First-principles data

1. Zn2AsBr (P3m1), -3% biaxial strain in the (11-20) plane: DFT-LDA length of lattice vector a 3.991 angstrom, c 6.464 angstrom, D_calc 5.176 g cm⁻³, avg. NN distance rNN 2.379 angstrom, shortest Br–neighbor distance in the first coordination shell 2.556 angstrom, longest Br–neighbour distance in the first coordination sphere 2.821 angstrom
2. double perovskite Ba2NiMoO6: PBE+U length of lattice vector a 8.133 angstrom; vs experimental value: a = 8.049 Å (diffraction)
3. Mn2S3 (R-3c): DFT (PBE) (remark: not the ground state; doubtful) density of states within about 0.2 eV of the Fermi energy 0.383 states/eV per atom, spin polarization P close to the Fermi level -89.20 %
4. orthorhombic SrTiO3 (Amm2), -0.8% uniaxial strain parallel to [100]: DFT (PBEsol) minimum optical phonon frequency ω_min at the Γ point (imaginary modes negative) 97.18 cm⁻¹, mean long-wavelength refractive index 2.482; vs experimental value: unstrained SrTiO3 (phase not stated): refractive index 2.38 (4.2 to 300 K)
5. orthorhombic Ti3MoCo2 (Fmm2): DFT (PBE) ΔEf -0.23 eV/atom
6. rhombohedral Ta2RhCoAl4 (R-3m), under 12 GPa: DFT (PBE) net magnetic moment μ 0.49 μ_B/atom
7. cubic MnTe2 (Pa-3): DFT (PBE) density of states within about 0.4 eV of the Fermi energy 0.809 states/eV per atom, spin polarization P close to the Fermi level -71.37 %, maximum local spin moment 1.229 Bohr magnetons; vs experimental value: ordered moment 4.28 μB (for Mn, at 4 K)
8. monoclinic In4TeSe2S (Cm): DFT (r2SCAN) theoretical smallest direct gap 0.695 eV
9. InS, nanosheet, biaxial in-plane strain ε = +1%: PW91 (remark: doubtful) average electron effective mass 0.45 m0
10. delta-WC: DFT (PBEsol) length of lattice vector a 2.901 angstrom, c 2.831 angstrom, D_calc 15.76 g cm⁻³, avg. NN distance rNN 2.193 angstrom; vs experimental value: a = 2.906, c = 2.838 Å (hexagonal, X-ray diffraction), density 15.7 g/cm³ (α, hexagonal, 293 K)
11. tetragonal Ge2ZrSnO6 (P4/mmm): HSE06@PBE theoretical band-gap energy 3.02 eV
12. Bi2MnFeO6 (R3): DFT (PBEsol) density of states within about 0.2 eV of the Fermi energy 0.409 states/eV per atom, spin polarization P close to the Fermi level -96.55 %, maximum local spin moment 3.470 Bohr magnetons
13. monoclinic PtNi3Ge2Si2 (Pm): DFT (r2SCAN) density of states within about 0.2 eV of the Fermi energy 0.303 states/eV per atom
14. rhombohedral LiAgTa2O6 (R3): DFT (PBE) ΔEf -2.34 eV/atom
15. zincblende InP (F-43m): GW (G0W0@PBEsol) theoretical band-gap energy 0.90 eV; vs experimental value: band gap 1.35 eV (300 K)
16. orthorhombic TaNb2 (Fmmm), -0.8% isotropic strain within the (001) plane: revPBE density of states within about 0.2 eV of the Fermi energy 1.451 states/eV per atom, mean carrier speed at the Fermi energy 4.622 10⁵ m/s
17. tetragonal Ti2CoCu (P4/mmm): WC density of states within about 0.2 eV of the Fermi energy 1.234 states/eV per atom, spin polarization P close to the Fermi level 2.40 %
18. orthorhombic ordered Sr0.75Ca0.25Se (Cmmm), (001) plane strained biaxially by -2.4%, remaining dimensions unchanged: PET-OMAD-S+D3(BJ) (machine-learned potential) minimum optical phonon frequency ω_min at the Γ point (imaginary modes negative) 61.09 cm⁻¹
19. tetragonal MnSi2 (I4/mcm): revTPSS V/N 12.2 Å3/atom
20. body-centered cubic Ru: RPBE density of states within about 0.2 eV of the Fermi energy 2.078 states/eV per atom, mean carrier speed at the Fermi energy 3.541 10⁵ m/s
21. Cd2ZnTe3 (Cm), +1% uniaxial strain along [001]: BLYP+D3 average electron effective mass 0.05 m0
22. monoclinic HfTaNb2N4 (P2/m), under 10 GPa: DFT (PBE) V/N 10.7 Å3/atom
23. Hf6CO (P312): DFT (PBE) density of states within about 0.2 eV of the Fermi energy 0.410 states/eV per atom
24. LiAu3 (I4/mmm): WC V/N 16.2 Å3/atom; vs experimental value: LiAu3 (Pm-3m): volume 15.68 Å³/atom (diffraction)
25. monoclinic TiSiO4 (C2), +3% uniaxial strain parallel to [001]: DFT (PBEsol) V/N 18.9 Å3/atom
26. GaSe, nanosheet, biaxial in-plane strain ε = -0.8%: MACE-MPA-0 (machine-learned potential) minimum optical phonon frequency ω_min at the Γ point (imaginary modes negative) 57.69 cm⁻¹
27. trigonal ZrPCl (P3m1), +0.8% isotropic strain within the (0001) plane: PET-OMat-S+D3(BJ) (machine-learned potential) energy difference ΔE with respect to the unstrained lattice 1.282 meV/atom, avg. in-plane stress (+ = tension) 1.059 GPa
28. orthorhombic Nb2WCrN4 (Amm2): DFT (PBEsol) density of states within about 0.4 eV of the Fermi energy 0.397 states/eV per atom, spin polarization P close to the Fermi level 42.85 %, maximum local spin moment 1.334 Bohr magnetons, total-energy difference E − E(ordered Fmm2) 4.495 meV/atom
29. zinc-blende GeC (F-43m): PET-MAD-S 1.6+D3(BJ) (machine-learned potential) Hill shear modulus 152.6 GPa, Hill Young's modulus EH 358.8 GPa, total energy with respect to the P3m1 structure -8.40 meV/atom, Hill-averaged Poisson ratio 0.175, Vickers hardness HV from an empirical formula 23.05 GPa, polycrystalline longitudinal sound velocity 8.069 km s⁻¹
30. Hg3GaN (Pm-3m): DFT-LDA ΔEf 0.74 eV/atom
31. fcc Ag: DFT (PBE) D_calc 10.05 g cm⁻³, length of lattice vector a 4.147 angstrom; vs experimental value: density 10.5 g/cm³ (bulk), a = 4.078 Å (fcc, 293 K)
32. monoclinic ordered Si0.5Ge0.125Sn0.375 (Cm), -2% uniaxial strain parallel to [100]: DFT (PBEsol) theoretical band-gap energy 0.00 eV